First-principles data

Task: estimate the DFT (r2SCAN) result for AcAlGeO5 in Pbam.
Answer: volumetric mass density 6.95 g/cm³ and atomization energy per atom 6.01 eV/atom

Task: estimate the DFT (r2SCAN) result for HgPSeS2 in P-1.
Answer: average electron effective mass 0.42 m0

Q: What does HSE06+D3 give for I-Cu2WS4 in I-42m?
A: The theoretical minimum vertical gap between the valence and conduction bands is 2.66 eV, the theoretical band-gap energy (incl. SOC) is 2.24 eV, the volumetric mass density is 5.17 g/cm³ and the formation energy ΔE_cp relative to the most competing phases is 112 meV atom⁻¹.
As measured, it has an optical gap of 2.1 eV (roughly, at an unstated temperature, by diffuse reflectance, on a powder).

Q: What does r2SCAN+rVV10 give for BaSi3 in P2_1/m?
A: The E_f is -0.26 eV/atom.

Task: estimate the PET-MAD, harmonic, on a structure that the potential relaxed and DFT didn't result for Al2Zr3C4 in R-3m.
Answer: lowest Γ-point optical phonon frequency from a machine-learned potential (negative if imaginary) 126 cm^-1, highest Γ-point phonon frequency without LO-TO splitting (machine-learning potential) 669 cm^-1, lowest phonon frequency at cell-doubling wavevectors from a machine-learning potential (negative if imaginary) 58 cm^-1, frequency of the most unstable phonon mode with a machine-learned interatomic potential (negative, or 0 if all modes are stable) 0 cm^-1, upper limit of the phonon spectrum predicted by an ML potential 692 cm^-1 and mean phonon frequency ⟨ω⟩ (MLIP) 383 cm^-1

Task: estimate the HSE06+D3 result for CaK2Ge2Te2O12 in R-3.
Answer: theoretical E_gap 5.29 eV

Task: estimate the DFT (r2SCAN) result for PtCa3 in Cmcm.
Answer: width of the spectral range with hyperbolic behavior 0.00 eV, C* 13, lightness in CIE L*a*b* colour space 83, a* -2, CIE b* 13 and minimum plasma energy over polarizations 2.14 eV

Task: estimate the DFT (r2SCAN) result for K2CdSnO4 in C2.
Answer: volume per atom 17.8 Å^3/atom

Q: What does r2SCAN+rVV10 give for PdCl3 in Immm?
A: The volumetric mass density is 4.10 g/cm³, the atomization energy per atom is 2.72 eV/atom and the density of states at the Fermi level is 0.38 per eV per atom.

Task: estimate the r2SCAN+U+V (U and V by linear response) result for Cr3BiSe6 in C2/m (element: Cr).
Answer: largest atomic magnetic moment from r²SCAN+U+V 3.35 μ_B

Q: What does hybrid DFT (HSE06) give for LiSO3F in C2/m?
A: The theoretical minimum vertical gap between the valence and conduction bands is 8.18 eV.

Q: What does DFT (PBEsol) give for LiPtAl2 in Fm-3m (wavelength: 800, thickness: 10)?
A: The absolute reflectance anisotropy between polarizations at 800 nm is 0 points.

Task: estimate the r2SCAN+rVV10 result for Na2CsPS4 in Pmn2_1.
Answer: volume per atom 25.7 Å^3/atom

Task: estimate the DFT (r2SCAN) result for MoNb2Si2 in P4/mbm.
Answer: volumetric mass density 7.32 g/cm³, formation energy ΔE_cp relative to the most competing phases 36 meV atom⁻¹, atomization energy per atom 6.15 eV/atom and density of states at the Fermi level 0.54 per eV per atom

Task: estimate the r2SCAN+rVV10 result for Ta2NiTe5 in Cmcm.
Answer: magnetization M 0.00 μ_B/atom

Q: What does DFT (r2SCAN) give for Rh2KP2 in I4/mmm (element: Rh)?
A: The average screening contribution to the Rh 3d5/2 shift is 0.29 eV.

Task: estimate the DFT (r2SCAN) result for NaCl-type KI.
Answer: high-frequency dielectric constant ε_∞ (r2SCAN) 2.78
When it is measured, the electronic permittivity is 2.7 (cubic).

Task: estimate the DFT (r2SCAN) result for PtLi2 in P6/mmm.
Answer: width of the spectral range with hyperbolic behavior 0.43 eV, C* 2, lightness in CIE L*a*b* colour space 80, a* -2, CIE b* -1 and minimum plasma energy over polarizations 3.94 eV

Task: estimate the DFT (PBEsol) result for pyrite-type RhSe2 in Pa-3.
Answer: line resistivity at 8 nm linewidth and 300 K (square cross-section) 75.9 μΩ cm

Task: estimate the DFT (PBEsol) result for Ti2NbO2N3 in Cmcm.
Answer: theoretical E_gap 0.97 eV

Task: estimate the DFT (PBEsol) result for SnInNaTe4 in I-4.
Answer: E_f -0.31 eV/atom

Task: estimate the r2SCAN+rVV10 result for LaAsS in Pnma.
Answer: E_f -1.93 eV/atom

Task: estimate the r2SCAN+rVV10 result for wurtzite MnS.
Answer: magnetization M 0.00 μ_B/atom

Q: What does r2SCAN+rVV10 give for Pt2SrAs2 in I4/mmm?
A: The magnetization M is 0.00 μ_B/atom.